Simulation summary

monoclinic HgCd2Te3 [Cm], on the lattice of HgZn2Te3 by DFT-LDA -> calculated band gap 0.41 eV
hexagonal RbHgNO3Cl2 [P6_3/mmc], on the lattice of CsHgNO3Cl2 by CAM-B3LYP -> calculated band gap 8.24 eV
hexagonal Fe2GaC [P-6m2] by SOGGA -> calculated band gap 0.00 eV
BaTiSe3 [P3m1], +1.5% shear strain between [0001] and [11-20] by PBE0 -> calculated band gap 1.88 eV; vs observed: unstrained BaTiSe3 (P31c): band gap 0.2 eV (lowest absorption edge in polarised infrared transmission)
tetragonal ZrCdAl2 [P4/mmm] by hybrid DFT (HSE06) -> calculated band gap 0.00 eV
orthorhombic Cu2CdGeS2Te2 [Fmm2], +0.75% uniaxial strain along [001] by hybrid DFT (HSE06) -> calculated band gap 0.84 eV
cubic CmSe2 [Fm-3m] by hybrid DFT (HSE06) -> calculated band gap 0.00 eV
orthorhombic Pb3SiSe [Imma], on the lattice of Ba3SiSe by hybrid DFT (HSE06) -> calculated band gap 0.00 eV
MnTe2 [Fd-3m] by hybrid DFT (HSE06) -> calculated band gap 0.00 eV
PbSnTeSe [Pmm2], -0.5% uniaxial strain along [100] by vdW-DF -> calculated band gap 0.17 eV
Sc3Pd [Cmcm] by AM05 -> calculated band gap 0.00 eV
CsKCu2C4 [P4/mmm], +1% biaxial strain in the (001) plane by DFT (r2SCAN) -> calculated band gap 1.94 eV
monoclinic C2H4Sb4 [P2_1/c], +2% biaxial strain in the (010) plane by r2SCAN+D3(BJ) -> calculated band gap 0.00 eV
trigonal HfTi3Sn2 [P-3m1], P-3m1 order with 57% unlike pairs by DFT (PBEsol) -> calculated band gap 0.00 eV
tetragonal MgHgPb2P4 [I-4], on the lattice of MgHgSn2P4 by hybrid DFT (HSE06) -> calculated band gap 0.58 eV
rhombohedral La6IrO12 [R-3] by hybrid DFT (HSE06) (remark: doubtful: the run may have ended in a false, metastable or unconverged electronic or spin state) -> calculated band gap 0.52 eV
monoclinic W2TiS5Te [Cm], +1% biaxial strain in the (001) plane by optB86b-vdW -> calculated band gap 0.20 eV
NbWRu2Co2 [Imm2] by DFT (r2SCAN) -> calculated band gap 0.00 eV
GaSbO4 [C2/m] by LAK -> calculated band gap 2.41 eV
monoclinic Pb8S5SeTe2 [P2/m] by revM06 -> calculated band gap 2.06 eV
FeSeO [P21/c], -2.4% biaxial strain in the (100) plane by hybrid DFT (HSE06) -> calculated band gap 2.99 eV
monoclinic Yb2CN2Cl2 [C2/m] by DFT (r2SCAN) (remark: 4f levels left out) -> calculated band gap 5.33 eV
hexagonal V3Ir3Ge2Si [P-62m], on the lattice of Nb3Ir3Ge2Si by PBEsol+DMFT -> calculated band gap 0.00 eV
tetragonal IrCoPb2 [P4/mmm] by PBEsol+DMFT -> calculated band gap 0.00 eV
rhombohedral perovskite LaCuO3, -1% uniaxial strain along [0001] by hybrid DFT (HSE06) -> calculated band gap 0.00 eV
Rb2ZnF2I2 [I4/mmm] by DD-r2SCANH -> calculated band gap 5.22 eV
Ni4CoCu3O8 [R-3m], on the lattice of Pd4CoCu3O8 by hybrid DFT (HSE06) (remark: doubtful) -> calculated band gap 0.00 eV
monoclinic C2H4N2Se2 [P2_1/c] by DFT-LDA -> calculated band gap 1.60 eV
tetragonal ZrPt2Si2 [I4/mmm] by hybrid DFT (HSE06) -> calculated band gap 0.00 eV
L12 TiPd3, -3.6% uniaxial strain along [111], other dimensions held by DFT (PBEsol) -> calculated band gap 0.00 eV
rhombohedral BaIr [R-3m] by DFT (r2SCAN) -> calculated band gap 0.00 eV
monoclinic ZnN6 [C2] by hybrid DFT (HSE06) -> calculated band gap 5.15 eV